Computed values

[r2SCAN] Si2CGe (Pmn21), (100) surface, 6.8 Å film: calculated electronic band gap = 0.48 eV
[HSE06@PBE] Cd3S2Se (P3m1), (11-20) surface, 6.4 Å film: calculated electronic band gap = 2.46 eV
[revPBE+D3(BJ)] Se2S (C2): calculated electronic band gap = 0.83 eV
[HSE06@PBE] rhombohedral ZnCdS2(11-20) (R3m), 8.0 Å film: calculated electronic band gap = 2.92 eV
[r²SCAN+rVV10] trigonal SnGeSi(11-20) (P3m1), 6.2 Å film, hydrogen-capped: calculated electronic band gap = 1.58 eV
[r2SCAN] BN (Fmm2): calculated electronic band gap = 3.91 eV [experiment: BN (hexagonal, P63/mmc): band gap = 6.0 eV]
[optB88-vdW] WMoS4 (P-6m2): calculated electronic band gap = 0.89 eV [experiment: WMoS4 (alloy, P63/mmc): band gap = 1.4 eV (photoluminescence at ambient conditions)]
[PBE] β-GaS (P63/mmc): calculated electronic band gap = 1.55 eV [experiment: band gap = 2.4 eV (approximate)]
[LDA] monoclinic CsGeBrCl2 (Cm) (remark: doubtful): calculated electronic band gap = 0.16 eV
[r2SCAN] VCoNiSi6 (I4mm), (100) surface, 5.4 Å film: calculated electronic band gap = 0.00 eV
[PBE] Hg5S3Te2 (R3m), (11-20) surface, 4.4 Å film: calculated electronic band gap = 1.35 eV
[PBEsol] orthorhombic ReTaS2Te2(110) (Imm2), 15.3 Å film: calculated electronic band gap = 0.00 eV